Computed values

crystal	symmetry	system	functional	remark	result	measured
thortveitite-type Ge2In2O7	-	-	MN15-L	-	calculated maximum bandgap in the neighbourhood of the Fermi energy 2.876 eV; calculated energy gap between occupied and unoccupied states 2.876 eV	band gap = 4.43 eV
AlB2N3	Pm	neutral N interstitial, 48-atom cell	DSH	doubtful	calculated maximum bandgap in the neighbourhood of the Fermi energy 3.817 eV	-
B2NP	R3m	B_P⁰ (site 2 of 2), cell size N_atoms = 32	GFN1-xTB (tight binding)	-	calculated maximum bandgap in the neighbourhood of the Fermi energy 1.667 eV; calculated energy gap between occupied and unoccupied states 0.000 eV	-
CuO4S	-	Cl_O (1-fold site) in a sheet, 1 in every 16 substituted	HSE	not the ground state	calculated maximum bandgap in the neighbourhood of the Fermi energy 2.058 eV; calculated energy gap between occupied and unoccupied states 0.164 eV; net μ_spin per cell 3 Bohr magnetons; maximum site-projected spin moment 0.729 Bohr magnetons	-
AlIn2N6Sc3	Pmm2	-	HSE	-	calculated maximum bandgap in the neighbourhood of the Fermi energy 2.458 eV; calculated energy gap between occupied and unoccupied states 2.458 eV	-
grossite (Al4CaO7)	-	C_O (site 1 of 4), 1 in every 28 substituted	DD-r2SCANH	-	calculated maximum bandgap in the neighbourhood of the Fermi energy 5.263 eV; calculated energy gap between occupied and unoccupied states 5.263 eV; net μ_spin per cell 2 Bohr magnetons; maximum site-projected spin moment 1.073 Bohr magnetons	-
InGa2AlAs4	P-42m	Pb substituting for In, 1 in 4	SCAN+rVV10	-	calculated maximum bandgap in the neighbourhood of the Fermi energy 0.483 eV; calculated energy gap between occupied and unoccupied states 0.000 eV	-
Cd6S5Se	C222	Se_S⁰ (site 2 of 3), cell size N_atoms = 24	MGGAC	-	calculated maximum bandgap in the neighbourhood of the Fermi energy 2.020 eV; calculated energy gap between occupied and unoccupied states 2.020 eV	-
Cd5Se3Te3Zn	P3m1	-	r2SCANh	-	calculated maximum bandgap in the neighbourhood of the Fermi energy 1.228 eV; calculated energy gap between occupied and unoccupied states 1.228 eV	-
Al5P4Sb	R3m	-	GW (G₀W₀@r2SCAN)	-	calculated maximum bandgap in the neighbourhood of the Fermi energy 0.744 eV; calculated energy gap between occupied and unoccupied states 0.744 eV	-
zinc-blende BeS	F-43m	Bi substituting for Be, 6.25% Bi	HSE	-	calculated maximum bandgap in the neighbourhood of the Fermi energy 2.383 eV; calculated energy gap between occupied and unoccupied states 0.000 eV	undoped BeS (F-43m): band gap = 5.5 eV
Ge11Si	R3	-	HSE	-	calculated maximum bandgap in the neighbourhood of the Fermi energy 0.490 eV; calculated energy gap between occupied and unoccupied states 0.490 eV	-
H4MgNa2O10Se2	P-1	Ca_Na, 1 in every 4 substituted	r²SCAN	-	calculated maximum bandgap in the neighbourhood of the Fermi energy 1.865 eV; calculated energy gap between occupied and unoccupied states 1.161 eV	-
InN2Sc	P1	Cu_i⁰, cell size N_atoms = 24	HSE	-	calculated maximum bandgap in the neighbourhood of the Fermi energy 2.349 eV; calculated energy gap between occupied and unoccupied states 0.000 eV	-
wurtzite-stannite Cu2HgS4Si	-	-	HSE	-	calculated maximum bandgap in the neighbourhood of the Fermi energy 1.690 eV; calculated energy gap between occupied and unoccupied states 1.690 eV	-
wurtzite-derived Mg2N3P	-	Ni_P, 1 in every 6 substituted	HISS	-	calculated maximum bandgap in the neighbourhood of the Fermi energy 3.080 eV; calculated energy gap between occupied and unoccupied states 1.772 eV; net μ_spin per cell 1 Bohr magnetons; maximum site-projected spin moment 0.813 Bohr magnetons	undoped Mg2N3P (Cmc21): band gap = 5.0 eV (powder, diffuse reflectance)
CdHg4Zn3Te8	Cmm2	-	HSE	-	calculated maximum bandgap in the neighbourhood of the Fermi energy 0.831 eV; calculated energy gap between occupied and unoccupied states 0.831 eV	-
BFS	Amm2	Se_S, 1 in every 8 substituted	HSE06+D3(BJ)	-	calculated maximum bandgap in the neighbourhood of the Fermi energy 3.517 eV; calculated energy gap between occupied and unoccupied states 3.517 eV	-
Al2Ga6P7Sb	P1	In_Al (next to 2 P and 2 Sb), 1 in every 4 substituted	r2SCANh	-	calculated maximum bandgap in the neighbourhood of the Fermi energy 1.297 eV; calculated energy gap between occupied and unoccupied states 1.297 eV	-
dolomite-type C2MgO6Sr	-	-	GGA-PBEsol	-	calculated maximum bandgap in the neighbourhood of the Fermi energy 4.954 eV; calculated energy gap between occupied and unoccupied states 4.954 eV	-
CdO2Sn	P21/m	-	DD-r2SCANH	-	calculated maximum bandgap in the neighbourhood of the Fermi energy 1.980 eV; calculated energy gap between occupied and unoccupied states 1.980 eV	-
O9Pb3TiZr2	Cm	Bi_Zr, 1 in every 6 substituted	HSE	-	calculated maximum bandgap in the neighbourhood of the Fermi energy 1.871 eV; calculated energy gap between occupied and unoccupied states 1.193 eV; net μ_spin per cell 1 Bohr magnetons; maximum site-projected spin moment 0.180 Bohr magnetons	-
CdZnI4	P-4m2	Ga substituting for Zn, 1 in 4	rVV10	-	calculated maximum bandgap in the neighbourhood of the Fermi energy 0.867 eV; calculated energy gap between occupied and unoccupied states 0.000 eV	-
AlGa7Se7Te	P3m1	V_Ga⁰ (site 4 of 7), cell size N_atoms = 48	HSE12s	doubtful: the moment doesn't fit the electron count, so bands are partly filled on this k-mesh	calculated maximum bandgap in the neighbourhood of the Fermi energy 0.422 eV; calculated energy gap between occupied and unoccupied states 0.000 eV; net μ_spin per cell 0.571 Bohr magnetons; maximum site-projected spin moment 0.040 Bohr magnetons	-
skippenite (Bi2Se2Te)	R-3m	Cl substituting for Te, 1 in 7	DFT-LDA	-	calculated maximum bandgap in the neighbourhood of the Fermi energy 0.270 eV; calculated energy gap between occupied and unoccupied states 0.000 eV	undoped Bi2Se2Te (alloy, R-3m): band gap = 0.25 eV (ARPES at 10-80 K)
akimotoite (MgSiO3)	R-3	C substituting for O, 1 in 42	HSE06+SOC	-	calculated maximum bandgap in the neighbourhood of the Fermi energy 3.056 eV; calculated energy gap between occupied and unoccupied states 3.056 eV; net μ_spin per cell 2 Bohr magnetons; maximum site-projected spin moment 0.787 Bohr magnetons; maximum on-site orbital magnetic moment (absolute value) 0.000 Bohr magnetons	undoped MgSiO3 (enstatite, Pbca): band gap = 8.8 eV (300 K, normal-incidence specular reflectance)
MgSSe2Zn2	Imm2	As_Se (next to 4 Zn), 1 in every 10 substituted	HSE	-	calculated maximum bandgap in the neighbourhood of the Fermi energy 1.799 eV; calculated energy gap between occupied and unoccupied states 0.776 eV; net μ_spin per cell 1 Bohr magnetons; maximum site-projected spin moment 0.308 Bohr magnetons	-
In3SSe2	C2/m	Ge_In (site 3 of 3), 1 in every 18 substituted	HSE06+D3(BJ)	-	calculated maximum bandgap in the neighbourhood of the Fermi energy 0.997 eV; calculated energy gap between occupied and unoccupied states 0.000 eV	-
O3SnSr	C2221	O_i⁰, cell size N_atoms = 40	DD-PBE0	-	calculated maximum bandgap in the neighbourhood of the Fermi energy 4.409 eV; calculated energy gap between occupied and unoccupied states 4.409 eV	undoped O3SnSr (Pnma): band gap = 4.16 eV
SrPbSe2	P4/mmm	Bi substituting for Pb, 1 in 8	HSE	doubtful	calculated maximum bandgap in the neighbourhood of the Fermi energy 0.971 eV; net μ_spin per cell 0.500 Bohr magnetons; maximum site-projected spin moment 0.184 Bohr magnetons	-
O2Si	Cc	Ag_Si (site 2 of 2), 1 in every 12 substituted	HISS	doubtful: the cell isn't fully relaxed	calculated maximum bandgap in the neighbourhood of the Fermi energy 4.324 eV; calculated energy gap between occupied and unoccupied states 2.356 eV; net μ_spin per cell 3 Bohr magnetons; maximum site-projected spin moment 0.795 Bohr magnetons	undoped O2Si (amorphous, fused silica): band gap = 9.0 eV (298 K)
Al7P3As4	Cm	Sb substituting for P (site 3 of 3), 16.7% Sb	WC	-	calculated maximum bandgap in the neighbourhood of the Fermi energy 1.193 eV; calculated energy gap between occupied and unoccupied states 1.193 eV	-